Computed values

Q: What does PBE give for Li2NiMn3O8 (space group R-3m) (+1% biaxial strain in the (0001) plane, other dimensions held) (remark: not the ground state)?
A: The largest atomic spin magnetic moment is 2.473 μ_B, the E_strained − E_unstrained is 2.021 meV per atom and the average in-plane stress (tensile positive) is 3.196 GPa.
Measurements on unstrained LiNi0.5Mn1.5O4 (cation-ordered cubic spinel, P4332) find an ordered moment of 2.8 μB (for Mn, 5 K, neutron powder diffraction).

Task: estimate the PBEsol result for monoclinic CuMnO2 (uniaxial strain ε = +1.5% along [010]).
Answer: largest atomic spin magnetic moment 3.230 μ_B and E_strained − E_unstrained 1.309 meV per atom
In experiments on unstrained CuMnO2 (C2/m), the ordered moment is 3.03 μB (for Mn, 4 K, neutron powder diffraction).

Q: What does r2SCAN give for Cd2 Fe2 O5 (space group #9)?
A: The largest atomic spin magnetic moment is 4.050 μ_B.

Q: What does r2SCAN give for Co3 O12 Sn4 Sr1 (space group #204)?
A: The largest atomic spin magnetic moment is 2.650 μ_B.